compound & symmetry & system & functional & remark & calculated bandgap energy [eV] & lab value \\
\hline
rhombohedral bismuth selenide & R$\bar{3}$m & - & HSE06@PBE & - & 0.75 & band gap = 0.27 eV (tetradymite, 298 K) \\
Hg$_{5}$SSe$_{4}$ & R3m & (11$\bar{2}$0) slab, 8.6 Å film & DFT (LDA) & - & 0.53 & - \\
SnPbSTe & R3m & (11-20) surface, 11.0 Å film & DFT (r2SCAN) & - & 0.64 & - \\
Al$_{7}$Ga & Fm$\bar{3}$m & - & rVV10 & - & 0.00 & - \\
Ag$_{2}$BrCl & P4/mmm & - & hybrid DFT (HSE06) & doubtful: the step to a band edge, which was taken from another method's bands, may not hold here & 2.01 & - \\
rubidium cadmium bromide (RbCdBr$_{3}$) & Pm$\bar{3}$m & - & DFT (LDA) & - & 0.51 & - \\
4H-gallium selenide & - & isolated sheet, 4 layers & HSE06@PBE & - & 1.80 & GaSe (P63mc): band gap = 3.5 eV (film, 1 layer, 77 K, scanning tunnelling spectroscopy) \\
vanadium monoselenide (VSe) & - & (11$\bar{2}$0) thin film, about 7 Å thick & hybrid DFT (HSE06) & not the ground state & 0.00 & - \\
MgZnSn$_{2}$O$_{6}$ & R3 & - & HSE06@PBE & - & 3.51 & - \\
tantalum pentoxide (Ta$_{2}$O$_{5}$) & Cmmm & (010) slab, 13.1 Å film & HSE06@PBE & - & 2.80 & bulk Ta2O5 (phase not stated): band gap = 4.0 eV \\
Ru$_{2}$GeSi & P2$_{1}$ & - & hybrid DFT (HSE06) & doubtful: the step to a band edge, which was taken from another method's bands, may not hold here & 0.57 & RuSi0.5Ge0.5 (alloy, P213): band gap = 0.2 eV (electrical transport) \\
LaYSc$_{2}$O$_{6}$ & Pmn2$_{1}$ & - & DFT (LDA) & - & 4.26 & - \\
α-germanium selenide & Pnma & isolated sheet, 3 layers & HSE06@PBE & - & 1.38 & GeSe (Pnma): band gap = 1.26 eV (nanostructure, 4 layers, diffuse reflectance) \\
Rb2KAsClF5 & I4mm & - & HSE06@PBE & - & 5.44 & - \\
HfNF & P$\bar{1}$ & (001) slab, 15.9 Å film & HSE06@PBE & - & 3.20 & - \\
In2PBr & Pmn21 & - & DFT (LDA) & doubtful: the k-points may have missed a band edge, or a crossing of bands & 0.20 & - \\